First-principles data

Within PBE, hexagonal Sc3In [P63/mmc] is found to have a lattice constant a of 6.440 Å and a c-axis lattice parameter of 5.198 Å. Experimentally, it has a = 6.421, c = 5.183 Å (diffraction). Within HSE06@PBE, a free-standing 2D crystal of ordered GeSe$_{0.5}$Te$_{0.5}$ [P2$_{1}$/m] (1 ML) is found to have a computed direct band gap of 0.957 eV. Within LDA, the (010) surface plane of ordered NbAs$_{0.5}$P$_{0.5}$ [Imm2] (8.4 Å slab) is found to have an E$_{vac}$ − E$_{F}$ of 4.81 eV. Within PBEsol+D3(BJ), the (11$\bar{2}$0) surface plane of Ga$_{2}$AlSb$_{3}$ [P3m1] (4.3 Å slab) (remark: doubtful: it includes the strain energy of another functional's geometry) is found to have a surface energy σ of 0.74 J/m^2. HfCoNiSi$_{2}$ [I$\bar{4}$m2] was studied in RPBE, where its D(E) averaged from about 0.2 eV below to about 0.2 eV above E$_{F}$ equals 0.564 states/eV per atom, its spin polarization around the Fermi energy equals 2.66 % and its maximum atom-resolved spin moment equals 0.550 μB. Within PBEsol+U, ilmenite-type MnGeO$_{3}$ is found to have a maximum atom-resolved spin moment of 4.607 μB. Measurements on MnGeO3 (R-3) find an ordered moment of 4.6 μB (for Mn, at 4.2 K, by neutron diffraction, on a powder). Within PBEsol, a (100) film of Mg4ZnO5 (about 9 Å thick ({211} on the underlying cubic axes), with Cd for the outermost Mg) is found to have an E$_{vac}$ − E$_{F}$ of 5.38 eV. Within B3LYP+D3(BJ)-ATM, the (11$\bar{2}$0) surface plane of ordered Sc$_{0.5}$In$_{0.5}$N [P3m1] (7.1 Å slab) is found to have a VBM depth below vacuum of 5.31 eV. Within PET-MAD-S 1.6 (machine-learned potential), InAlGa4N6 [Cm, no. 8] is found to have a ΔE$_{f}$ of -0.71 eV per atom. ordered YAl$_{0.5}$In$_{0.5}$N$_{2}$ [Pmm2] was studied in PBEsol, where its ⟨ε$_{∞}$⟩ equals 8.443. Within PBE, Ge$_{5}$Si$_{2}$C [P3m1] is found to have a computed energy gap of 0.00 eV. Within r2SCAN, Al2InNP2 [Pm] is found to have an electron effective mass m* of 0.19 m_0.